Ba2Ag5In5 in Amm2
functional: r2SCAN
V/N: 26.2 Å3/atom

TlInBr₄ in P2/c
functional: r2SCAN+rVV10
V/N: 35.1 Å3/atom

Ba8As3NI4 in R-3m
functional: r2SCAN+rVV10
V/N: 38.8 Å3/atom

NaAgCu₂F₈ in I4̄
functional: r2SCAN
V/N: 12.3 Å3/atom

PdIn₂Ga₃ in P6₃/mmc
functional: r2SCAN
V/N: 19.0 Å3/atom

(NH₄)₂PtCl₆ in Fm3̄m
functional: r2SCAN+rVV10
V/N: 13.5 Å3/atom

Ba₂GaO₃F in P4/nmm
functional: r2SCAN
V/N: 15.7 Å3/atom

Ba2PaSe2S2 in I4/mmm
functional: r2SCAN+rVV10
V/N: 31.9 Å3/atom

NaAg₇Cl₁₂ in Im3̄
functional: r2SCAN
V/N: 23.5 Å3/atom

Pd5Pt4 in I4/mmm
functional: r2SCAN
V/N: 15.2 Å3/atom

tau7-Fe₂Al₃Si₃
functional: r2SCAN
V/N: 13.0 Å3/atom
experimental value: volume 13.52 Å³/atom (294 K, diffraction)

CaSn3Te4 in Cmmm
functional: r2SCAN+rVV10
V/N: 32.1 Å3/atom

CaGdAlO₄ in I4mm
functional: r2SCAN
V/N: 11.4 Å3/atom

Cd₂Ge₇O₁₆ in P4̄b2
functional: r2SCAN
V/N: 11.9 Å3/atom
experimental value: volume 11.85 Å³/atom (diffraction)

TiCo₆As₄ in P6̄m2
functional: r2SCAN
V/N: 12.6 Å3/atom

Dy2Sb5 in P21/m
functional: r2SCAN+rVV10
V/N: 28.0 Å3/atom

LaSi5 in Immm
functional: r2SCAN
V/N: 18.7 Å3/atom

C4H5LiO6 in P21
functional: r2SCAN+rVV10
V/N: 9.1 Å3/atom
experimental value: volume 9.36 Å³/atom (120 K, diffraction)

Ca3GeS4 in Pmm2
functional: r2SCAN
V/N: 22.7 Å3/atom

BaNiSn₃ in I4mm
functional: r2SCAN
V/N: 25.6 Å3/atom

Pd₁₂Cu₆Ga in R3̄
functional: r2SCAN
V/N: 13.9 Å3/atom

SrGdAgTe₃ in Cmcm
functional: r2SCAN+rVV10
V/N: 30.9 Å3/atom

Rb2MgTiS4 in I-4
functional: r2SCAN+rVV10
V/N: 28.5 Å3/atom

Ca₂Ag₂Sn₃ in Cmcm
functional: r2SCAN
V/N: 25.6 Å3/atom

Sc₂V₄Zn₃N₃ in C2/c
functional: r2SCAN
V/N: 12.5 Å3/atom

SrLaAg₁₀ in Pmmm
functional: r2SCAN
V/N: 21.4 Å3/atom

BaCuP in I4₁md
functional: r2SCAN
V/N: 23.2 Å3/atom

Sc₂CoPt in P4/mmm
functional: r2SCAN
V/N: 16.8 Å3/atom

RbTlPb2I6 in R3
functional: r2SCAN+rVV10
V/N: 46.1 Å3/atom

ZrZnIn in C2/m
functional: r2SCAN
V/N: 19.6 Å3/atom

NiAu₂F₈ in C2
functional: r2SCAN+U+rVV10
V/N: 13.8 Å3/atom
experimental value: NiAu2F8 (P21/c): volume 13.89 Å³/atom (diffraction)

VCrC in P21/c
functional: r2SCAN
V/N: 10.4 Å3/atom